- Mg2CdZn3O6 (R3): DFT (r2SCAN) Debye characteristic temperature from elastic data 404.2 K
- Cd2ZnS2Se (010) (#44), 6.1 Å thick film: SCAN calculated energy gap 2.02 eV
- Ag2F (P-3m1), B substituting for F, 1 in 9: DFT (LDA) substitution energy E_sub 5.34 eV
- SrCo2As2 (I4/mmm), (101) surface, 7.5 Å film: vdW-DF-cx E_vac − EF 3.76 eV
- TiSnS2Se2 (#6), nanosheet, 2L: r²SCAN+D3(BJ)-ATM energy of cleavage 0.27 J m-2
- RuIr6 (#12): DFT (PBEsol) density of electronic states g(E) within roughly 0.2 eV on either side of the Fermi level 0.893 states/eV per atom
- 9R Li (#166), neutral vacancy (Vac_Li) (site 1 of 2), 48-atom supercell, referenced to the pure elements: PET-MAD-S 1.6 (machine-learned potential) ΔEf 0.58 eV
- Nb5Se2S2 (001) (#12), 13.8 Å thick film: WC E_vac − EF 3.43 eV
- Cs2Rb2Cl3Br (Pmm2), neutral Cl vacancy (next to 2 Br, 4 Cl, 4 Cs and 4 Rb), under +0.8% of biaxial strain in the (100) plane ({110} on the underlying tetragonal axes), 32-atom cell: HSE06+D3(BJ) calculated widest DOS gap near the Fermi level EF 4.429 eV, calculated ε(lowest unoccupied) − ε(highest occupied) 0.588 eV, total spin moment ms of the cell 1 μ_B, highest spin moment of any atom 0.010 μ_B
- LaNi2P2 (100) (#139), 4.0 Å thick film: DFT (PBE) mean nearest-neighbour distance 2.349 Å, distance between the top and bottom atomic planes of the slab 2.048 Å, minimum distance between any two atoms 2.235 Å
- K2SBr3I3 (#160): PBE0@PBE calculated energy gap 2.10 eV
- GeSi2N4 (#11), Ga dopant on a Ge site (Ga_Ge), 1 in every 4 substituted: DFT (PBEsol) lattice parameter a 7.751 Å, unit-cell edge length b 2.966 Å, unit-cell parameter c 7.824 Å, average bond length at the dopant site (4 nearest neighbors) 1.877 Å, relative variation of the volume per atom 0.847 %
- PtNi3Al4 (#123), neutral Al-on-Pt antisite (Al_Pt), 32-atom supercell, referenced to the pure elements: DFT (PBEsol) ΔEf 1.74 eV
- SrAl4 (I4/mmm), Ge substituting for Al (5-fold site), 2.78% Ge: DFT (PBE) density of electronic states g(E) within roughly 0.4 eV on either side of the Fermi level 0.302 states/eV per atom
- Ruddlesden-Popper Ba2ZrO4 (I4/mmm), (001) surface, 13.4 Å film: DFT (PBEsol) γ_surf 0.57 J m-2
- Sn2AsBr (Pmn21): DFT (PBE) (remark: doubtful: it includes the strain energy of another functional's geometry) formation energy per atom -0.35 eV atom⁻¹
- Hf2Sn2Te3SSe4, sheet: RPBE density of electronic states g(E) within roughly 0.4 eV on either side of the Fermi level 0.318 states/eV per atom, mixing enthalpy ΔH_mix with respect to HfSnS2Se2 and HfSnTe2Se2 in the same 2D structure -1.140 meV per atom
- TaWSi4, (010)-oriented film, ~8 Å thick ({001} of the parent tetragonal lattice): DFT (LDA) (remark: doubtful) density of electronic states g(E) within roughly 0.2 eV on either side of the Fermi level 0.387 states/eV per atom
- Au3Ag3Sn2 (P-6m2), neutral Sn vacancy (site 2 of 2), 24-atom cell, from the pure elements: PET-MAD-S 1.6 (machine-learned potential) ΔEf 0.70 eV
- Cd3ZnSe4 (P3m1): Stillinger-Weber (force field) atomic volume 26.3 Å³/atom
- Ti6Ni7Ga16 (Fm-3m), neutral Ni interstitial, 29-atom cell, from the pure elements: DFT (LDA) (remark: doubtful: it includes the strain energy of another functional's geometry) ΔEf -1.06 eV
- Cs2SnBr2I4 (#139): HSE06@PBE calculated energy gap 0.88 eV [experiment: Cs2SnBr2I4 (alloy, Fm-3m): band gap 1.4 eV (film, from diffuse reflectance spectra)]
- TaRu (11-20) (#166), 4.4 Å thick film: DFT (LDA) density of electronic states g(E) within roughly 0.2 eV on either side of the Fermi level 1.169 states/eV per atom
- 211 MAX phase Nb2AlC (10-10), 8.1 Å thick film: DFT (r2SCAN) (remark: doubtful: it includes the strain energy of another functional's geometry) γ_surf 2.94 J m-2
- In2SeS (#186), nanosheet, 1-layer: PBE+D3(BJ) formation energy per atom -0.47 eV atom⁻¹
- B2 TiRu (Pm-3m): DFT (r2SCAN) formation energy per atom -0.85 eV atom⁻¹ [experiment: formation enthalpy -154 kJ/mol (by calorimetry)]
- W2Mo3 (#12), neutral Mo vacancy defect (Vac_Mo) (site 2 of 2), W-rich case, periodic cell with 25 atoms: DFT (PBEsol) ΔEf 3.20 eV
- Fe2CoPd (P4/mmm), (110) surface, 7.6 Å film: DFT (PBEsol) γ_surf 2.37 J m-2
- Al2O3 (11-20) (#148), 9.6 Å thick film: MACE-MPA-0 (machine-learned potential) γ_surf 1.59 J m-2 [experiment: Al2O3 (phase not stated): mean surface energy 0.905 J/m² (polycrystal)]
- SnPtTe4 (#10), neutral Te vacancy defect (Vac_Te) (next to 2 Pt and 1 Sn), supercell of 24 atoms: PBE+D3(BJ) average outward breathing displacement of the defect's nearest neighbours -0.117 Å, greatest distance moved by any host atom 0.567 Å
- Au2SO4 (#70), nanosheet, 1-layer: MACE-MPA-0+D3(BJ) (machine-learned potential) formation energy per atom -0.71 eV atom⁻¹
- MgCd4STe4 (Cm), neutral Te vacancy (site 2 of 4), 30-atom cell, from the pure elements: DFT (PBE) ΔEf 2.52 eV